Calculated properties

compound, symmetry, method, SOC-corrected r2SCAN band gap [eV], experimental value
Cs4Rb2Zn2O5, #12, r2SCAN with spin–orbit coupling, 2.13, -
Cu4TiSe4, #121, r2SCAN with spin–orbit coupling, 1.39, "Cu4TiSe4 (cubic, sulvanite-related 2x2x2 superstructure, F-43c): band gap 1.15 eV (film, spectroscopic ellipsometry)"
Ag2HgGeTe4, #82, r2SCAN with spin–orbit coupling, 0.00, -
Tl2ZnGeS4, I-42m, r2SCAN with spin–orbit coupling, 0.78, -
K3NaSn3Se8, #125, r2SCAN with spin–orbit coupling, 1.79, K3NaSn3Se8 (tetragonal): band gap 2.2 eV
Ca7TaSi2N9, P21/m, r2SCAN with spin–orbit coupling, 2.54, -
Ca3AlAs3, #62, r2SCAN with spin–orbit coupling, 1.01, -
Cs3TlV2O8, P-3m1, r2SCAN with spin–orbit coupling, 2.93, -
SrWON2, #29, r2SCAN with spin–orbit coupling, 1.31, -
Cs3GeF7, P4/mbm, r2SCAN with spin–orbit coupling, 5.66, -
SiAsH, Pm, r2SCAN with spin–orbit coupling, 1.81, -
CsSrInBr6, #149, r2SCAN with spin–orbit coupling, 3.32, -
TiSn2O6, #136, r2SCAN with spin–orbit coupling, 2.23, -
C3H4LiN7O, #2, r2SCAN with spin–orbit coupling, 4.07, -
IrSi3P2, #1, r2SCAN with spin–orbit coupling, 0.63, -
KSr2AcSe4, P2/m, r2SCAN with spin–orbit coupling, 1.84, -
Cs4ZrO4, #14, r2SCAN with spin–orbit coupling, 3.51, -
C12H18N2Zn, #2, r2SCAN with spin–orbit coupling, 2.59, -
Ca2InGaTe5, #36, r2SCAN with spin–orbit coupling, 0.61, -
α-PbGe4O9, -, r2SCAN with spin–orbit coupling, 3.74, -
Ba6Sc2W3O18, #166, r2SCAN with spin–orbit coupling, 3.06, -
KPt2S3, #166, r2SCAN with spin–orbit coupling, 1.32, -
Ca2Sn2S5, #36, r2SCAN with spin–orbit coupling, 1.36, -
Ra2Ca2P2O, I4/mmm, r2SCAN with spin–orbit coupling, 0.75, -